Crystal, Space group, Case, experimental value, Method, Remark, Result
GaBaCsCl₆, "P312, No. 149", -, -, DFT-r2SCAN, -, formation energy -2.02 eV per atom
Mg₆Ni₃RhCo₂, "Immm, No. 71", -2% biaxial strain in the (001) plane, -, DFT-PBEsol, without LO-TO splitting, highest zone-center phonon 364 cm⁻¹
SnGe₅, "P3m1, No. 156", at 4.5 GPa, -, DFT-HSE06, doubtful, calculated smallest direct gap 0.210 eV
Ti₃B₂, "P4/mbm, No. 127", on the lattice of V3B2, -, DFT-HSE06, -, density of states within about 0.2 eV of the Fermi level 0.676 states/eV per atom
ditantalum boride, "R3m, No. 160", -, -, rev-vdW-DF2, doubtful: it includes the strain energy of another functional's geometry, formation energy -0.31 eV per atom
Al₂In₃PAs₄, "R3m, No. 160", -, -, AM05, -, electron effective mass 0.04 electron masses
lutetium pyrosilicate, "C2/m, No. 12", at 4 GPa, "Lu2Si2O7 (C2/m) at ambient pressure: optical gap 7.15 eV (10 K, exciton peak in synchrotron VUV luminescence excitation)", DFT-r2SCAN, -, calculated smallest direct gap 5.371 eV
CuPtAg, "P4/nmm, No. 129", -, -, MACE-MPA-0 (machine-learned potential), without LO-TO splitting, highest zone-center phonon 217 cm⁻¹
Ca₄P₂ClBr, "P2/m, No. 10", on the lattice of Sr4P2ClBr, -, DFT-r2SCAN, -, lowest optical phonon at the zone centre (negative if imaginary) -44.69 cm⁻¹; mean electronic relative permittivity 4.586; long-wavelength refractive index (mean over directions) 2.142
Li3AgCl4, R3m, "+2% biaxial strain in the (0001) plane, other dimensions held", -, LAK, -, calculated smallest direct gap 3.217 eV
Ga₂Ag₃Sr, "P6/mmm, No. 191", on the lattice of SrPt3Ga2, -, optB86b-vdW, -, density of states within about 0.2 eV of the Fermi level 0.525 states/eV per atom
AlAgSiO₄, "I4̄, No. 82", -, -, DFT-r2SCAN, doubtful, hole mass (harmonic mean over directions) 4.763 m_e
La₄O₄BrClI₂, "I4mm, No. 107", -, -, MS2, doubtful: it includes the strain energy of another functional's geometry, energy of mixing from La2O2ClI and La2O2BrI in the P4mm structure 2.961 meV/atom
GaKGe, "P6₃/mmc, No. 194", -, -, DFT-PBEsol, -, bulk modulus 32 GPa
Al₃In₃Sb₂As₄, "P3m1, No. 156", -1% biaxial strain in the (11-20) plane, -, DSH, -, calculated band gap 1.02 eV
In₄Cd₃ZnMg₄, "P4̄3m, No. 215", -, -, PET-OMat-S (machine-learned potential), -, shear modulus (Hill average) 11.77 GPa; Young's modulus (Hill average) 32.33 GPa; highest zone-centre vibration of the computed cell 192.2 cm⁻¹; energy of mixing from MgZnIn and MgCdIn in the F-43m structure 0.679 meV/atom; Poisson's ratio (Hill average) 0.373; longitudinal speed of sound in a polycrystal 3.312 km/s